Calculated properties

With SevenNet-0 (machine-learned potential), we obtain for CsCl-type RhIn [Pm-3m] (-0.5% biaxial strain in the (110) plane) an average volume per atom of 17.0 Å^3/atom. Experimentally, unstrained RhIn (Pm-3m) has a volume of 16.32 Å³/atom (diffraction). With DFT-PBEsol, we obtain for MnSeO4 [No. 63] an average volume per atom of 13.0 Å^3/atom. When MnSeO4 (Pnma) is measured, the volume is 13.39 Å³/atom (diffraction). Calculations on BaSrTi2O6 [P4mm] (+0.8% biaxial strain in the (001) plane) with rigid-ion Morse (force field) (remark: doubtful) yield an average volume per atom of 12.5 Å^3/atom. Calculations on ordered CdSe0.6Te0.4 [No. 166] with MACE-MPA-0 (machine-learned potential) yield an average volume per atom of 25.7 Å^3/atom.